Simulation summary

Compound; Symmetry; Case; Method; Remark; Result; expt.
CoIr2Mo; Amm2; -; WC; -; "DOS near E_F (about ±0.2 eV) 0.754 states/eV per atom; spin polarisation in the vicinity of the Fermi level 4.70 %; maximum local spin moment 0.645 Bohr magnetons"; -
Hf3Sn; P63/mmc; -; WC; -; DOS near E_F (about ±0.2 eV) 0.704 states/eV per atom; -
Zn2MgBa; R3m; -; OFR2; -; "DOS near E_F (about ±0.2 eV) 0.752 states/eV per atom; average electron speed at the Fermi level 3.888 10⁵ m/s"; -
AlHf2; Cmcm; -; MS-PBEl; -; DOS near E_F (about ±0.2 eV) 0.765 states/eV per atom; -
AuAgCe2Si2; P3m1; -; PBEsol; -; "DOS near E_F (about ±0.2 eV) 3.041 states/eV per atom; spin polarisation in the vicinity of the Fermi level 74.75 %; maximum local spin moment 0.723 Bohr magnetons"; -
CrB-type NbB; -; +2% strain applied along the [100] axis; PBEsol; -; "DOS near E_F (about ±0.2 eV) 0.239 states/eV per atom; average electron speed at the Fermi level 5.836 10⁵ m/s; strain energy 5.675 meV atom⁻¹; σ_uniaxial (tensile > 0) 8.124 GPa"; -
4H-Ag; P63/mmc; -; SCC-DFTB (tight binding); -; "DOS near E_F (about ±0.2 eV) 0.342 states/eV per atom; average electron speed at the Fermi level 11.54 10⁵ m/s"; -
Sc2PSb; P6_3/mmc; -; r2SCAN; -; "DOS near E_F (about ±0.2 eV) 0.252 states/eV per atom; polycrystalline shear modulus in the Voigt-Reuss-Hill approximation 51.68 GPa; E_VRH 128.9 GPa; elastic stiffness c11 133.9 GPa; elastic stiffness c12 48.94 GPa; elastic stiffness c13 63.42 GPa"; -
Mn2NbS6; C2/m; -; PBEsol+SOC; -; "DOS near E_F (about ±0.2 eV) 0.417 states/eV per atom; maximum local spin moment 2.653 Bohr magnetons; maximum magnitude of the site-projected orbital moment 0.003 Bohr magnetons"; -
Pt3Co; Pm-3m; -; BEEF-vdW; -; "DOS near E_F (about ±0.2 eV) 1.391 states/eV per atom; average electron speed at the Fermi level 3.078 10⁵ m/s; spin polarisation in the vicinity of the Fermi level -40.10 %; maximum local spin moment 2.040 Bohr magnetons"; ordered moment = 1.64 μB (for Co, polarized neutron diffraction)
Ti2W3Ta2; R-3m; at the lattice parameters of Ta2W3Mo2; PBEsol; -; "DOS near E_F (about ±0.2 eV) 1.222 states/eV per atom; polycrystalline shear modulus in the Voigt-Reuss-Hill approximation 69.16 GPa; E_VRH 188.3 GPa; elastic stiffness c11 322.9 GPa; elastic stiffness c12 172.9 GPa; elastic stiffness c13 184.1 GPa"; -
TaMoTiC3; P3m1; -3% strain applied along the [0001] axis; r2SCAN; -; "DOS near E_F (about ±0.2 eV) 0.386 states/eV per atom; strain energy 13.73 meV atom⁻¹; σ_uniaxial (tensile > 0) -13.75 GPa"; -
Au2Ba3P4; C2/m; -; optB88-vdW; doubtful; DOS near E_F (about ±0.2 eV) 0.354 states/eV per atom; -
ReRh3As4; Pm; +1% isotropic strain within the (001) plane; HSE06; -; "DOS near E_F (about ±0.2 eV) 0.388 states/eV per atom; strain energy 2.694 meV atom⁻¹; average in-plane stress (tensile positive) 2.789 GPa"; -
MnCrTa2; Fm-3m; -; PBEsol; -; "DOS near E_F (about ±0.2 eV) 0.750 states/eV per atom; average electron speed at the Fermi level 4.023 10⁵ m/s; polycrystalline shear modulus in the Voigt-Reuss-Hill approximation 100.2 GPa; E_VRH 265.0 GPa; elastic stiffness c11 450.0 GPa; elastic stiffness c12 147.2 GPa"; -
CuCo; Pm-3m; -; r²SCAN+SOC; -; "DOS near E_F (about ±0.2 eV) 0.899 states/eV per atom; maximum local spin moment 1.796 Bohr magnetons; maximum magnitude of the site-projected orbital moment 0.102 Bohr magnetons"; -
BaPdPO6; P312; -; r²SCAN+rVV10; doubtful: the average over energy may be far from the value at the Fermi level itself, and can even change the other way; DOS near E_F (about ±0.2 eV) 0.548 states/eV per atom; -
marcasite IrN2; -; -; LDA; -; DOS near E_F (about ±0.2 eV) 0.370 states/eV per atom; -
Co3Ir3W2; P-6m2; -; mBEEF; -; "DOS near E_F (about ±0.2 eV) 0.453 states/eV per atom; spin polarisation in the vicinity of the Fermi level 2.34 %; maximum local spin moment 1.350 Bohr magnetons"; -
NiCo2La6; P-31m; -; r2SCAN; -; "DOS near E_F (about ±0.2 eV) 0.904 states/eV per atom; polycrystalline shear modulus in the Voigt-Reuss-Hill approximation 7.17 GPa; E_VRH 19.29 GPa; elastic stiffness c11 41.39 GPa; elastic stiffness c12 19.18 GPa; elastic stiffness c13 11.00 GPa"; -
Sb2CuTe4; P3m1; -; HSE06; -; DOS near E_F (about ±0.2 eV) 0.347 states/eV per atom; -
HgF; F-43m; -; r²SCAN+D3(BJ); -; "DOS near E_F (about ±0.2 eV) 0.388 states/eV per atom; average electron speed at the Fermi level 6.276 10⁵ m/s; relative energy E_rel (reference: I4/mmm structure) 469.5 meV atom⁻¹"; -
Pd2EuSi2; P4/nmm; -; LDA; -; "DOS near E_F (about ±0.2 eV) 1.382 states/eV per atom; spin polarisation in the vicinity of the Fermi level 67.49 %; maximum local spin moment 6.571 Bohr magnetons"; -
Zn4Fe3Mn2; P-3m1; pressure: 12 GPa; rVV10; -; "DOS near E_F (about ±0.2 eV) 0.690 states/eV per atom; spin polarisation in the vicinity of the Fermi level -3.76 %; maximum local spin moment 2.742 Bohr magnetons"; -
Mn2Pu; Fd-3m; -; PBEsol; -; DOS near E_F (about ±0.2 eV) 2.876 states/eV per atom; -
Al5Cu2Ti; I4/mmm; -; HSE12; -; DOS near E_F (about ±0.2 eV) 0.246 states/eV per atom; -
Bi3PdRh4La2; P-4m2; -; HISS; -; DOS near E_F (about ±0.2 eV) 0.342 states/eV per atom; -
TiP-type HfAs; -; -; LDA; -; DOS near E_F (about ±0.2 eV) 0.264 states/eV per atom; -
AuUP2; I4/mmm; -; LDA (VWN); -; DOS near E_F (about ±0.2 eV) 1.409 states/eV per atom; -
AlAg2Ti; Fm-3m; -; PBEsol; -; "DOS near E_F (about ±0.2 eV) 0.561 states/eV per atom; average electron speed at the Fermi level 4.029 10⁵ m/s; polycrystalline shear modulus in the Voigt-Reuss-Hill approximation 32.37 GPa; E_VRH 89.68 GPa; elastic stiffness c11 137.9 GPa; elastic stiffness c12 126.1 GPa"; -
SnTaMoS6; P3m1; at 4.5 GPa; r2SCAN; -; DOS near E_F (about ±0.2 eV) 0.311 states/eV per atom; -
Ni2ZrSi2; I4/mmm; -1% isotropic strain within the (100) plane; r2SCAN; -; "DOS near E_F (about ±0.2 eV) 0.527 states/eV per atom; strain energy 2.751 meV atom⁻¹; average in-plane stress (tensile positive) -3.358 GPa"; -